Compound; Space group; Case; Functional; Remark; Result; experiment
ZnIn2SiAs4; No. 121; (110)-oriented surface; HSE06, as a correction to r2SCAN+rVV10; from the mean of two faces 0.3 eV apart; "ionization potential from the HSE06 hybrid functional 5.33 eV; HSE06 electron affinity of the most stable surface 4.16 eV"; -
SnB2O3F2; No. 157; (10-10)-oriented surface; HSE06, as a correction to r2SCAN+rVV10; -; "ionization potential from the HSE06 hybrid functional 7.05 eV; HSE06 electron affinity 1.25 eV"; -
pyrochlore-type lanthanum zirconate; -; (211)-oriented surface; HSE06, as a correction to r2SCAN; -; "ionization potential from the HSE06 hybrid functional 6.39 eV; HSE06 electron affinity 0.78 eV"; -
GaSiO3; P-31m; (10-11) surface; HSE06, as a correction to r2SCAN+rVV10; about 0.7 eV less on a face of like energy; "ionization potential from the HSE06 hybrid functional 7.60 eV; HSE06 electron affinity 2.11 eV"; -
AgIn3Sb2Te2; No. 42; (010)-oriented surface, against: water; HSE06, as a correction to r2SCAN+rVV10; -; "ionization potential from the HSE06 hybrid functional 4.94 eV; HSE06 electron affinity 4.32 eV"; -
MgCdTe2; P-4m2; (100) surface; HSE06, as a correction to r2SCAN+rVV10; -; "ionization potential from the HSE06 hybrid functional 6.07 eV; HSE06 electron affinity 3.71 eV"; -
Ge4(CO3)Br6·H2O; No. 11; (001)-oriented surface; HSE06, as a correction to r2SCAN+rVV10; -; ionization potential from the HSE06 hybrid functional 6.57 eV; -
cubic STO; No. 221; (110)-oriented surface; HSE06, as a correction to r2SCAN+rVV10; -; "ionization potential from the HSE06 hybrid functional 7.13 eV; HSE06 electron affinity 3.77 eV"; "SrTiO3 (Pm-3m): electron affinity 3.9 eV; SrTiO3 (cubic perovskite, Pm-3m): ionisation energy 7.5 eV ((001) face, photoelectron spectroscopy)"
MgBeSi2P4; No. 82; (110)-oriented surface; HSE06, as a correction to r2SCAN+rVV10; from the mean of two faces 0.8 eV apart; "ionization potential from the HSE06 hybrid functional 5.95 eV; HSE06 electron affinity of the most stable surface 3.99 eV"; -
NaCuTe; No. 129; (001)-oriented surface; HSE06, as a correction to r2SCAN; -; "ionization potential from the HSE06 hybrid functional 3.35 eV; HSE06 electron affinity 1.71 eV"; -
PbSn4Te5; No. 139; (110)-oriented surface; HSE06, as a correction to r2SCAN+rVV10; about 0.7 eV more on a face of like energy; "ionization potential from the HSE06 hybrid functional 4.03 eV; HSE06 electron affinity of the most stable surface 3.68 eV"; -
Ge(TeO3)2; P21/c; (011) surface, atoms: as cut; HSE06, as a correction to r2SCAN+rVV10; -; "ionization potential from the HSE06 hybrid functional 10.61 eV; HSE06 electron affinity 5.33 eV"; -
LaCrO3; Pnma; (101) surface; HSE06, as a correction to r2SCAN+rVV10; -; "ionization potential from the HSE06 hybrid functional 4.06 eV; HSE06 electron affinity -0.36 eV"; -
LiCuIn2Se4; No. 82; (101)-oriented surface; HSE06, as a correction to r2SCAN+rVV10; about 0.3 eV less on a face of like energy; "ionization potential from the HSE06 hybrid functional 5.96 eV; HSE06 electron affinity of the most stable surface 4.24 eV"; -
Cd2GeS4; No. 121; (101)-oriented surface; HSE06, as a correction to r2SCAN+rVV10; -; "ionization potential from the HSE06 hybrid functional 7.20 eV; HSE06 electron affinity of the most stable surface 3.99 eV"; -
ordered Mg0.5Hg0.5Se; No. 122; (110)-oriented surface; HSE06, as a correction to r2SCAN+rVV10; -; "ionization potential from the HSE06 hybrid functional 6.36 eV; HSE06 electron affinity of the most stable surface 4.66 eV"; -